DFT results

r2SCAN gives o-lithium manganese(III) oxide ((010) biaxial strain, ε = +0.5%) a mean atomic volume of 9 Å3/atom. Measurements on unstrained LiMnO2 (Pmmn) find a volume of 9.23 Å³/atom (diffraction).
SevenNet-0 (machine-learned potential) gives Ti2MnOs (Fm-3m) (at 4.5 GPa) a mean atomic volume of 14 Å3/atom.
r2SCAN predicts that Ti2SrCaO6 (P4mm, No. 99) has a conduction-band effective mass of 0.64 m_0.
PET-MAD-S 1.6 (machine-learned potential) predicts that Al3GaO6 (Cm, No. 8) (+1.5% biaxial (001) strain at constant perpendicular cell length) has an energy difference ΔE with respect to the unstrained lattice of 5.978 meV/atom and an average in-plane normal stress (+ tensile, − compressive) of 6.402 GPa.
MACE-MPA-0 (machine-learned potential) predicts that Hf3P2S3 (P-62m, No. 189) ((0001) biaxial strain, ε = +1%) has an energy difference ΔE with respect to the unstrained lattice of 3.202 meV/atom and an average in-plane normal stress (+ tensile, − compressive) of 2.651 GPa.
PBE predicts that nickel trialuminide (R-3m, No. 166) has a density of electronic states g(E) within roughly 0.2 eV on either side of the Fermi level of 0.312 states/eV per atom and a mean carrier speed at the Fermi energy of 6.858 10⁵ m/s.
PBE gives Pb2ZrHfO6 (P4/mmm) a mean atomic volume of 15 Å3/atom.
PET-OMat-S (machine-learned potential) gives Fe2PtNi (Pmmm) (+3% biaxial strain in the (010) plane) an energy difference ΔE with respect to the unstrained lattice of 13.82 meV/atom and an average in-plane normal stress (+ tensile, − compressive) of 5.384 GPa.
PBEsol gives Al2FeLuO6 (P4/mmm, No. 123) (P = 2.5 GPa) a total magnetic moment per atom of 0.5 Bohr magnetons per atom.
PBE gives a free-standing 2D crystal of titanium diselenide (strained -2% along both in-plane axes) a computed band gap of 0.0 eV.
HSE06@PBE predicts that Zr2LaKO6 (Pmm2, No. 25) has a computed minimum direct energy gap of 5.522 eV.
r2SCAN gives PbCa3 (Pm-3m, No. 221) (-1.6% axial strain in the [001] direction) a computed band gap of 0.0 eV.
PBEsol gives a free-standing 2D crystal of ReSSe a density of electronic states g(E) within roughly 0.2 eV on either side of the Fermi level of 0.540 states/eV per atom.
HSE06+D3(BJ) gives CdSrBaAs2 (P3m1, No. 156) a computed minimum direct energy gap of 0.322 eV.
GFN1-xTB (tight binding) predicts that wurtzite GaN (P63mc) (at 2.5 GPa) has a mean atomic volume of 13 Å3/atom. In the lab, GaN (P63mc) at ambient pressure shows a volume of 11.52 Å³/atom (diffraction).
CHGNet 0.3.0 (machine-learned potential) gives alpha-magnesium sulfate (+3.6% shear deformation between [010] and [100]) an energy difference ΔE with respect to the unstrained lattice of 1.675 meV/atom and a shear stress of 1.102 GPa.